With GGA-PBEsol, we obtain for the (1 1 0) facet of Y<sub>3</sub>CTe in Cmcm (14.6 Å thick film) a work function φ of 2.98 eV.
With PBEsol+D3(BJ), we obtain for the (1 1 0) facet of AgInBi in F-43m (7.2 Å thick film) a work function φ of 4.39 eV.
Calculations on the (0 1 0) facet of TaRh<sub>2</sub> in Cmmm (17.9 Å thick film) with r2SCAN meta-GGA yield a work function φ of 4.79 eV.
Calculations on the (1 0 0) facet of TiBi<sub>2</sub> in Fddd (8.6 Å thick film) with HSE06 hybrid DFT yield a work function φ of 4.26 eV.
With vdW-DF-cx, we obtain for the (1 0 0) facet of Au<sub>4</sub>Cu in I4/m (12.8 Å thick film) a work function φ of 4.97 eV.
With PBEsol+SOC, we obtain for the (1 1 1) facet of AuCu3-type UPb<sub>3</sub> (10.9 Å thick film) (remark: not the ground state; doubtful) a work function φ of 3.84 eV.
With DFT-LDA, we obtain for the (100) surface of LaCoPO in P4/nmm (9.7 Å film) a work function φ of 3.88 eV.
Calculations on the P<sub>Sb</sub> defect in a sheet of GeSbTe<sub>3</sub> (1 out of 8) with HSE12 yield a work function φ of 5.11 eV.
With HISS, we obtain for the (0 0 1) facet of MoAl<sub>2</sub> in Cmcm (11.0 Å thick film) a work function φ of 4.03 eV.
Calculations on the (110) surface of FePt5 in P4/mmm (7.7 Å film) with GGA-PBEsol yield a work function φ of 5.48 eV.
With GGA-PBEsol, we obtain for the (1 1 0) facet of TiNiCuAl in F-43m (10.4 Å thick film) a work function φ of 4.34 eV.
With r2SCAN+rVV10, we obtain for the (110) surface of TiPd in P4/mmm (15.8 Å film) a work function φ of 4.19 eV.
Calculations on the (0 0 1) facet of Au<sub>8</sub>ZnAl<sub>2</sub> in P-1 (13.2 Å thick film) with r2SCAN meta-GGA yield a work function φ of 4.85 eV.
With DFT-LDA, we obtain for the (1 1 0) facet of In<sub>6</sub>P<sub>2</sub>As<sub>3</sub>Sb in P2/m (10.3 Å thick film) a work function φ of 4.55 eV.
Calculations on the (1 0 0) facet of LuB<sub>2</sub>C in Pbam (13.3 Å thick film) with GGA-PBEsol yield a work function φ of 3.42 eV.
Calculations on the (10-10) facet of La<sub>3</sub>AuGa<sub>3</sub>Ge<sub>2</sub> in P-62m (6.3 Å thick film) with HISS yield a work function φ of 2.66 eV.
Calculations on the (1 1 0) facet of CoNi<sub>2</sub>Sn<sub>4</sub> in C2/m (7.6 Å thick film) with GGA-PBEsol yield a work function φ of 4.49 eV.
Calculations on the (001) surface of Au4Ag3In2 in C2/m (8.4 Å film) with TM yield a work function φ of 4.37 eV.
With vdW-DF-C09, we obtain for a slab model of the (110) surface of ScNi (ca. 9 Å thick, outermost nickel exchanged for platinum) a work function φ of 3.35 eV.
Calculations on the (110) surface of Al in I4/mmm (4.0 Å film) with GGA-PBEsol yield a work function φ of 4.48 eV. Experiment gives Al (fcc, Fm-3m) a work function of 4.28 eV ((110) face).
With GGA-PBEsol, we obtain for a slab model of the (11-20) surface of BaGeAs (ca. 9 Å thick, outermost arsenic exchanged for phosphorus) a work function φ of 3.12 eV.
With r2SCAN meta-GGA, we obtain for the (1 0 0) facet of NiAuSn<sub>2</sub> in Pmmn (5.8 Å thick film) a work function φ of 4.41 eV.
Calculations on the (1 0 0) facet of WSi<sub>2</sub>C<sub>3</sub> in I-4m2 (9.3 Å thick film) with r2SCAN meta-GGA yield a work function φ of 5.09 eV.
With r2SCAN+rVV10, we obtain for the (11-20) facet of Sc<sub>4</sub>NiCu<sub>2</sub>Ga in R-3m (4.5 Å thick film) a work function φ of 3.59 eV.
With GGA-PBEsol, we obtain for a slab model of the (100) surface of SrIrNiSb<sub>2</sub> (thickness ≈ 11 Å, indices referred to the ordered cell, Rh substituted for the outermost Ir) a work function φ of 3.96 eV.
With r2SCAN+D3(BJ)-ATM+SOC, we obtain for the (1 0 0) facet of Zr<sub>2</sub>Rh<sub>2</sub>In in P4/mbm (7.5 Å thick film) a work function φ of 3.58 eV.
With r2SCAN meta-GGA, we obtain for the (0001) surface of NbRu3 in P63/mmc (8.7 Å film) a work function φ of 4.48 eV.
With r2SCAN meta-GGA, we obtain for the (0 0 1) facet of ZrMoSi in Pnma (4.1 Å thick film) a work function φ of 4.19 eV.
With r2SCAN meta-GGA, we obtain for the (11-20) surface of BaPdGe2 in R-3m (6.4 Å film) a work function φ of 3.25 eV.
Calculations on a slab model of the (0001) surface of Cr<sub>3</sub>N<sub>2</sub> (slab thickness of about 7 Å) with GGA-PBEsol yield a work function φ of 5.70 eV.
Calculations on the (0 1 0) facet of Y<sub>5</sub>TiN<sub>6</sub> in C2/m (10.1 Å thick film) with HISS+SOC yield a work function φ of 2.99 eV.
Calculations on the neutral Se<sub>S</sub> defect (site 2 of 3) in a sheet of NbWS<sub>3</sub>Se (periodic cell with 36 atoms) with rMS-RPBEl (remark: doubtful) yield a work function φ of 5.69 eV.